Simulation summary

When W8Ta3N18 in Amm2, orthorhombic is calculated with GGA-PBEsol, the bulk modulus is 279 GPa.
When SnPbGa3Hf10C6 in P3m1, trigonal is calculated with r²SCAN, the bulk modulus is 137 GPa.
When NaLiGe2N2 in P63/mmc is calculated with r2SCAN+rVV10, the bulk modulus is 86 GPa.
We ran r²SCAN on Ag2Sr3As3 in Cmcm, orthorhombic and found that its bulk modulus is 48 GPa.
When LiC32O4N2H33 in P1, triclinic is calculated with r2SCAN+D4, the bulk modulus is 15 GPa.
We ran r²SCAN on MoVRbO6 in Pnma, orthorhombic and found that its bulk modulus is 40 GPa.
When Mo6Mg4O15 in Fmm2, orthorhombic is calculated with r²SCAN, the bulk modulus is 142 GPa.
We ran r2SCAN+U on Cr7IrTa8O32 in P1 and found that its bulk modulus is 236 GPa.
We ran r²SCAN on GdB2C2 in P4/mbm, tetragonal and found that its bulk modulus is 181 GPa.
We ran r²SCAN on In2S3 in I41/amd and found that its bulk modulus is 57 GPa. In experiments on In2S3 (I41/amd), the bulk modulus is 57 GPa (powder, 300 K, synchrotron X-ray diffraction in a diamond anvil cell).
When PbSrTe2 in P-3m1, trigonal is calculated with r2SCAN+rVV10, the bulk modulus is 40 GPa.
When ZrYGe2 in P21/m, monoclinic is calculated with r2SCAN+rVV10, the bulk modulus is 106 GPa.
We ran r²SCAN on SnFe4Ti2Si in P4/mmm, tetragonal and found that its bulk modulus is 190 GPa.
When Rb2LiFeF6 in Fm-3m is calculated with r2SCAN+U, the bulk modulus is 50 GPa.
We ran r²SCAN on TlBiS2 in P63/mmc and found that its bulk modulus is 46 GPa. In experiments on TlBiS2 (R-3m), the bulk modulus is 37.6 GPa.
When CdHfO3 in Pnma is calculated with r²SCAN, the bulk modulus is 189 GPa.
We ran r²SCAN on AlPt2Fe3 in P2/m, monoclinic and found that its bulk modulus is 190 GPa.
We ran r2SCAN+U+rVV10 on CuSe2O7 in C2/c, monoclinic and found that its bulk modulus is 35 GPa.
When Ba9Sn4O17 in I-4 is calculated with r²SCAN, the bulk modulus is 103 GPa.
When RbHoO2 in R-3m is calculated with r²SCAN, the bulk modulus is 91 GPa.
We ran r²SCAN on ZrFe4Al8 in I4/mmm and found that its bulk modulus is 128 GPa.
We ran r²SCAN on HfSc3C2 in R-3m, rhombohedral and found that its bulk modulus is 102 GPa.
When Nb2GeC MAX phase is calculated with r²SCAN, the bulk modulus is 206 GPa.
We ran r²SCAN on Mg4Ag3KP4O16 in P63, hexagonal and found that its bulk modulus is 60 GPa.